1. bütschliite K₂Ca(CO₃)₂: MS2 elastic constant C33 51.6 GPa, elastic constant C44 14.2 GPa, elastic constant C66 43.4 GPa
2. gadolinium monosilicide (GdSi) (space group Pnma): PBE (remark: in its own antiferromagnetic order) magnetization M 0.00 μB per atom; vs experiment: saturation moment per atom 3.65 μB (single crystal, in a saturating field, 4.2 K, pulsed-field magnetization up to 40 T)
3. EuPd₂Si₂ (space group I4/mmm): r2SCAN (remark: without LO-TO splitting) maximum zone-center phonon frequency (no LO-TO splitting) 353 cm-1; vs experiment: highest zone-centre phonon 339 cm⁻¹ (tetragonal ThCr2Si2-type, single crystal, 300 K, Raman scattering)
4. spinel manganous ferrite: r²SCAN+rVV10 V/N 10.7 Å^3/atom; vs experiment: volume 10.96 Å³/atom (diffraction)